| Formula | Space group | Case | Theory | Remark | Result | measured |
|---|---|---|---|---|---|---|
| AgAlSe<sub>2</sub> (silver aluminium diselenide) | P4<sub>2</sub>/m | cadmium atom occupying an aluminum lattice site (Cd<sub>Al</sub>), 1 of 8 replaced | r2SCAN+rVV10 | - | computed widest gap in the density of states around E<sub>F</sub> 2.432 eV; computed electronic gap between occupied and empty levels 0.000 eV | undoped AgAlSe2 (chalcopyrite, I-42d): band gap = 2.55 eV |
| Rb<sub>3</sub>SbF<sub>6</sub> | R3 | - | HSE06 hybrid DFT | - | computed widest gap in the density of states around E<sub>F</sub> 5.671 eV; computed electronic gap between occupied and empty levels 5.671 eV | - |
| GeCu<sub>2</sub>O<sub>4</sub> | Fddd | - | SCAN+rVV10 | not the ground state | computed widest gap in the density of states around E<sub>F</sub> 1.026 eV; computed electronic gap between occupied and empty levels 1.026 eV | - |
| MgB<sub>4</sub> (magnesium tetraboride) | Pnma | germanium atom occupying a magnesium lattice site (Ge<sub>Mg</sub>), 1 of 8 replaced | N12-SX | - | computed widest gap in the density of states around E<sub>F</sub> 0.305 eV; computed electronic gap between occupied and empty levels 0.305 eV | - |
| Ba<sub>2</sub>Nb<sub>2</sub>O<sub>7</sub> | Cmc2<sub>1</sub> | zirconium atom occupying a niobium lattice site (Zr<sub>Nb</sub>) (6-fold site), 1 of 8 replaced | r2SCAN meta-GGA | - | computed widest gap in the density of states around E<sub>F</sub> 2.146 eV; computed electronic gap between occupied and empty levels 0.436 eV | - |
| HfVF<sub>6</sub> | Fm-3m | chlorine atom occupying a fluorine lattice site (Cl<sub>F</sub>), dopant: Cl, 16.7% | QSGW | - | computed widest gap in the density of states around E<sub>F</sub> 7.057 eV; computed electronic gap between occupied and empty levels 7.057 eV | - |
| CsGdMnSe<sub>3</sub> | Cmcm | iodine atom occupying a selenium lattice site (I<sub>Se</sub>) (next to 2 Mn), 1 of 18 replaced | HISS | not the ground state | computed widest gap in the density of states around E<sub>F</sub> 2.184 eV; M<sub>tot</sub> per cell 71 Bohr magnetons; largest atomic spin magnetic moment 7.048 Bohr magnetons | - |
| ordered Ga<sub>0.75</sub>Al<sub>0.25</sub>P<sub>0.5</sub>As<sub>0.5</sub> | Fmm2 | neutral arsenic on the phosphorus site (As<sub>P</sub>), 32-atom supercell | rMS-RPBEl | - | computed widest gap in the density of states around E<sub>F</sub> 1.461 eV; computed electronic gap between occupied and empty levels 1.461 eV | - |
| BiGaO<sub>3</sub> | R-3 | - | HSE06 hybrid DFT | doubtful: it relaxed to a cell whose proportions differ from the given one's by over 8% | computed widest gap in the density of states around E<sub>F</sub> 4.566 eV; computed electronic gap between occupied and empty levels 4.566 eV | - |
| Ba2LaTaO6 | C2/m | In substituting for Ta, 1 in 4 | optPBE-vdW | doubtful: the moment doesn't fit the electron count, so bands are partly filled on this k-mesh | computed widest gap in the density of states around E<sub>F</sub> 3.218 eV; computed electronic gap between occupied and empty levels 0.000 eV | - |
| TiPtS3Se | Cm | - | DFT-LDA | - | computed widest gap in the density of states around E<sub>F</sub> 0.249 eV; computed electronic gap between occupied and empty levels 0.249 eV | - |
| Ga<sub>2</sub>SeTe<sub>2</sub> | Cc | arsenic atom occupying a selenium lattice site (As<sub>Se</sub>), 1 of 6 replaced | HSE06 hybrid DFT | - | computed widest gap in the density of states around E<sub>F</sub> 1.099 eV; computed electronic gap between occupied and empty levels 1.099 eV; M<sub>tot</sub> per cell 1 Bohr magnetons; largest atomic spin magnetic moment 0.427 Bohr magnetons | undoped Ga2SeTe2 (defect zincblende with ordered vacancy planes, F-43m): band gap = 1.22 eV (optical transmission and reflectance) |
| Cs<sub>2</sub>NaAuF<sub>6</sub> | I4/mmm | chlorine atom occupying a fluorine lattice site (Cl<sub>F</sub>) (6-fold site), 1 of 18 replaced | HSE06 hybrid DFT | - | computed widest gap in the density of states around E<sub>F</sub> 3.005 eV; computed electronic gap between occupied and empty levels 2.989 eV | - |
| sphalerite (zinc monosulfide) | - | silicon atom occupying a sulfur lattice site (Si<sub>S</sub>), 1 of 16 replaced | SCAN | - | computed widest gap in the density of states around E<sub>F</sub> 1.531 eV; computed electronic gap between occupied and empty levels 0.000 eV | undoped ZnS (zinc-blende, F-43m): band gap = 3.67 eV (298 K, direct, optical absorption) |
| ordered SnS<sub>1.5</sub>Se<sub>0.5</sub> | P3m1 | phosphorus atom occupying a sulfur lattice site (P<sub>S</sub>) (site 1 of 3), 1 of 12 replaced | revTPSS | - | computed widest gap in the density of states around E<sub>F</sub> 0.502 eV; computed electronic gap between occupied and empty levels 0.000 eV | - |
| Mg5ZnN4 | Pmmn | O substituting for N (6-fold site), 1 in 16 | DFT (PBEsol) | - | computed widest gap in the density of states around E<sub>F</sub> 0.598 eV; computed electronic gap between occupied and empty levels 0.000 eV | - |
| GaAl<sub>3</sub>N<sub>3</sub>P | Cm | tin atom occupying a gallium lattice site (Sn<sub>Ga</sub>), 1 of 4 replaced | r2SCAN meta-GGA | - | computed widest gap in the density of states around E<sub>F</sub> 0.218 eV; computed electronic gap between occupied and empty levels 0.000 eV | - |
| Si5Ge4Sn | C2 | - | rev-vdW-DF2 | - | computed widest gap in the density of states around E<sub>F</sub> 0.390 eV; computed electronic gap between occupied and empty levels 0.390 eV | - |
| CdHgZn2Te4 | Pmm2 | - | HSE06 hybrid DFT | - | computed widest gap in the density of states around E<sub>F</sub> 1.295 eV; computed electronic gap between occupied and empty levels 1.295 eV | - |
| Ba<sub>2</sub>TiSnO<sub>6</sub> | Amm2 | - | HSE06 hybrid DFT | - | computed widest gap in the density of states around E<sub>F</sub> 3.814 eV; computed electronic gap between occupied and empty levels 3.814 eV | - |
| In<sub>4</sub>Al<sub>7</sub>GeP<sub>12</sub> | P1 | dopants far apart | DFT (PBEsol) | - | computed widest gap in the density of states around E<sub>F</sub> 0.903 eV; computed electronic gap between occupied and empty levels 0.134 eV | - |
| Cs<sub>2</sub>GeCl<sub>5</sub>Br | I4mm | iodine atom occupying a bromine lattice site (I<sub>Br</sub>), 1 of 4 replaced | HSE06 hybrid DFT | doubtful | computed widest gap in the density of states around E<sub>F</sub> 2.648 eV | - |
| reidite (zirconium(IV) silicate) | - | silver atom occupying a silicon lattice site (Ag<sub>Si</sub>), 1 of 4 replaced | TM | - | computed widest gap in the density of states around E<sub>F</sub> 2.868 eV; computed electronic gap between occupied and empty levels 0.432 eV | undoped ZrSiO4 (body-centred tetragonal, I41/amd): band gap = 6.5 eV (approximate) |
| beta-YPS | - | manganese atom occupying a silicon lattice site (Mn<sub>Si</sub>), 1 of 6 replaced | B1WC | - | computed widest gap in the density of states around E<sub>F</sub> 2.449 eV; computed electronic gap between occupied and empty levels 2.449 eV; M<sub>tot</sub> per cell 3 Bohr magnetons; largest atomic spin magnetic moment 2.625 Bohr magnetons | - |
| ScIn3Ga4N8 | Pm | Hg substituting for In (site 2 of 3), 1 in 6 | WC | - | computed widest gap in the density of states around E<sub>F</sub> 0.554 eV; computed electronic gap between occupied and empty levels 0.000 eV | - |
| HfSiO<sub>4</sub> (hafnium(IV) silicate) | I4<sub>1</sub>/amd | sodium atom occupying a hafnium lattice site (Na<sub>Hf</sub>), dopant: Na, 25% | AM05 | - | computed widest gap in the density of states around E<sub>F</sub> 4.696 eV; computed electronic gap between occupied and empty levels 0.000 eV | undoped HfSiO4 (amorphous): band gap = 6.0 eV |
| minium (trilead tetraoxide) | - | - | MN12-SX | - | computed widest gap in the density of states around E<sub>F</sub> 2.290 eV; computed electronic gap between occupied and empty levels 2.290 eV | band gap = 2.1 eV (n-type) |
| H<sub>6</sub>AlO<sub>4</sub>I | C2/c | - | evGW@r2SCAN | - | computed widest gap in the density of states around E<sub>F</sub> 7.749 eV; computed electronic gap between occupied and empty levels 7.749 eV | - |
| biphosphammite (H<sub>6</sub>PNO<sub>4</sub>) | - | antimony atom occupying a phosphorus lattice site (Sb<sub>P</sub>), 1 of 4 replaced | DFT (PBEsol) | doubtful: it relaxed to a cell whose proportions differ from the given one's by over 8% | computed widest gap in the density of states around E<sub>F</sub> 3.474 eV; computed electronic gap between occupied and empty levels 3.474 eV | undoped H6PNO4 (I-42d): optical gap = 6.8 eV (approximate one-photon absorption edge) |
| stannite copper cadmium germanium selenide | - | gold atom occupying a copper lattice site (Au<sub>Cu</sub>), dopant: Au, 25% | PBEsol0 | doubtful: differences from other cells or methods may come from unequal k-meshes, smearings or other settings | computed widest gap in the density of states around E<sub>F</sub> 1.169 eV; computed electronic gap between occupied and empty levels 1.169 eV | undoped Cu2CdGeSe4 (tetragonal stannite, I-42m): band gap = 1.2 eV (single crystal, 300 K, optical absorption) |
| BaPdS<sub>2</sub> | Cmcm | - | HSE06 hybrid DFT | - | computed widest gap in the density of states around E<sub>F</sub> 1.335 eV; computed electronic gap between occupied and empty levels 1.335 eV | - |
| ordered In<sub>0.875</sub>Al<sub>0.125</sub>P<sub>0.25</sub>Sb<sub>0.75</sub> | Pm | - | HISS | - | computed widest gap in the density of states around E<sub>F</sub> 0.269 eV; computed electronic gap between occupied and empty levels 0.269 eV | - |